Calculated properties

| crystal | space group | measured | method | remark | magnetization M [Bohr magnetons per atom] |
|---|---|---|---|---|---|
| cubic Ca3H8La | Pm-3m, no. 221 | - | r²SCAN | - | 0.00 |
| orthorhombic Fe11MoY | Imm2, no. 44 | Fe11MoY (alloy, I4/mmm): saturation moment per atom 1.508 μB (5 K, high-field magnetization extrapolated to zero field) | r²SCAN | - | 2.00 |
| LiInO2 | P4/nmm | - | r²SCAN | - | 0.00 |
| orthorhombic iron(III) oxychloride | Pmmn, no. 59 | - | r²SCAN+U+rVV10 | - | 0.00 |
| ZnFeRhO4 | Imma | - | r²SCAN+U | - | 0.00 |
| cubic Ba2NiO6U | Fm-3m, no. 225 | - | r²SCAN+U | the magnetic order is undecided | 0.20 |
| RuIn3 | P42/mnm | - | r²SCAN | - | 0.00 |
| rhombohedral Bi2Se4Sn | R-3m, no. 166 | - | r²SCANh | - | 0.00 |
| tetragonal As2OSr4 | I4/mmm, no. 139 | - | r²SCAN | - | 0.00 |
| Ti3MnB4 | Pm | - | r²SCAN | - | 0.00 |
| α-germanium(II) selenide | - | - | HSE06+D3 | - | 0.00 |
| Sr4Bi3 | I-43d | - | r²SCAN | - | 0.00 |
| monoclinic Ga4O9V2 | C2/m, no. 12 | - | r²SCAN+U | - | 0.00 |
| orthorhombic BrClRa | Pnma, no. 62 | - | r²SCAN+rVV10 | - | 0.00 |
| hexagonal GaMn12Sn11Zr2 | P-6m2, no. 187 | - | r²SCAN | - | 0.00 |
| tetragonal AgAs2BaLi | I-4m2, no. 119 | - | r²SCAN | - | 0.00 |